Formula & Symmetry & Case & Method & Volume [A^3/atom] & experiment \\
\hline
rutile NbO2 & P42/mnm & - & PET-OMAD-S (machine-learned potential) & 11.7 & NbO2 (I41/a): volume 11.71 Å³/atom (diffraction) \\
Hf-Pd-Ga compound HfPdGa2 & P4/mmm & - & rev-vdW-DF2 & 16.5 & - \\
YNbO4 (yttrium niobate) & I41/amd & - & GGA-PBEsol & 14.4 & YNbO4 (C2/c): volume 12.36 Å³/atom (diffraction) \\
Ba4SrAu2S7O & Cm & +1.5% biaxial strain parallel to (100) & HSE & 26.9 & - \\
La-Cu-Al compound LaCu2Al3 & P6/mmm & - & GGA-PBEsol & 17.3 & - \\
PtGe (platinum monogermanide) & P213 & - & r2SCAN+SOC & 16.4 & PtGe (Pnma): volume 16.14 Å³/atom (diffraction) \\
Ba3ZnO4 & R-3c & - & r²SCAN & 18.6 & - \\
Hf2C (hafnium carbide) & R-3m & - & HSEsol & 16.1 & - \\